Computed values

[DFT (PBEsol)] caesium silver bismuth chloride double perovskite (#225), -2.4% biaxial strain in the (001) plane: V/N = 29.6 Å³ per atom [experiment: unstrained Cs2AgBiCl6 (Fm-3m): volume = 31.43 Å³/atom (293 K, diffraction)]
[optB88-vdW] Hf1 Se1 Te1 (#156), at 3 GPa: V/N = 26.5 Å³ per atom